trigonal ordered In₀.₅Ga₀.₅Te in P3m1 by HSE06+D3 -> elastic stiffness constant C33 15.39 GPa, elastic stiffness constant C44 5.34 GPa, Poisson's ratio (Hill) -0.401
rhombohedral Mo₂Ti₃Hf₂N₇ in R3m by r2SCAN+rVV10 -> formation energy -1.5 eV atom⁻¹
trigonal LaLiCu₂Ni₂ in P-3m1 by GGA-PBEsol -> formation energy -0.1 eV atom⁻¹
triclinic C₈H₇BrO₂Ru in P-1, at 2 GPa by r2SCAN+D3(BJ) -> cell volume per atom 10 Å³ per atom; vs measured: C8H7BrO2Ru (P-1) at ambient pressure: volume 12.71 Å³/atom (298 K, diffraction)
monoclinic CuGaTe₂ in Pm, +1.6% biaxial strain in the (001) plane by PBEsol+D3(BJ) -> density of states within about 0.2 eV of the Fermi energy 0.042 states/eV per atom
triclinic Na₃BrI₂ in P1, Cm order with 56% unlike pairs by GGA-PBEsol -> configurational energy (Imm2 ordering taken as zero) 0.016 meV/atom
orthorhombic Al₃Sb₂Se in Immm by PET-OMAD-S (machine-learned potential) -> formation energy -0.2 eV atom⁻¹
tetragonal SrRhHgGa₂ in P4/mmm by rSCAN -> calculated energy band gap 0.0 eV
orthorhombic C₃H₅P₃O₈ in Cmc2₁ by HSE06+D3(BJ) -> me* 2.04 m0
HfMoNb in P3m1 by r²SCAN -> calculated energy band gap 0.0 eV
trigonal TaMo₂Si₂C₅ in P3m1 by PET-OMAD-S (machine-learned potential) -> elastic stiffness constant C44 17.89 GPa, Poisson's ratio (Hill) 0.391
orthorhombic ordered Sn₀.₄Ge₀.₆Se in Immm by HSE -> calculated energy band gap 0.0 eV; vs measured: Sn0.4Ge0.6Se (Pnma): band gap 1.05 eV (nanostructure, diffuse reflectance)